First-principles data

formula  symmetry  case  theory  mean atomic volume [Å³ per atom]  observed
NiAs-type MgTe  P63/mmc  -  HSE06  26  MgTe (P63mc): volume = 33.00 Å³/atom (diffraction)
Sr2HgAsSb  Cmc21  -0.5% biaxial strain in the (001) plane  r²SCAN  31  -
Sc4AsSb2Bi  P2/m  at 1 GPa  PBEsol  23  -
VF5  P4/n  -  optB88-vdW  13  VF5 (Pnma): volume = 14.16 Å³/atom (diffraction)
CoPd  No. 51  -  PBEsol  13  -
CoNi2InSb  P-6m2  -0.75% uniaxial strain along [1-100]  MACE-MPA-0 (machine-learned potential)  16  -
HfRhPb  No. 62  ε_[100] = +1.5%, uniaxial  r²SCAN  20  -
Fe5Co3NiPd  Cm  -0.75% uniaxial strain along [010]  PBEsol  11  -
C12H12Br12  No. 2  -  LDA  16  -
Cs2Mg2Zn6As3P3  No. 42  Fmm2 configuration, 47% heteroatomic pairs  PET-OMat-S (machine-learned potential)  24  -
La4Ge2SSe  Cmmm  at 2 GPa  PBEsol  27  -
Ga2SeTe2  No. 44  ε_[100] = +2.25%, uniaxial  r²SCAN  31  -
Ir6SnGe  No. 132  -  r²SCAN  15  -
Cu3Ag3Sn2In2  No. 6  -  HSE06  19  -
CuNb13O33  No. 12  +4.5% equibiaxial strain in (100)  PBEsol  15  unstrained CuNb13O33 (C2/m): volume = 14.04 Å³/atom (294 K, diffraction)
Ag3CuAl4  No. 47  -  PBEsol  15  -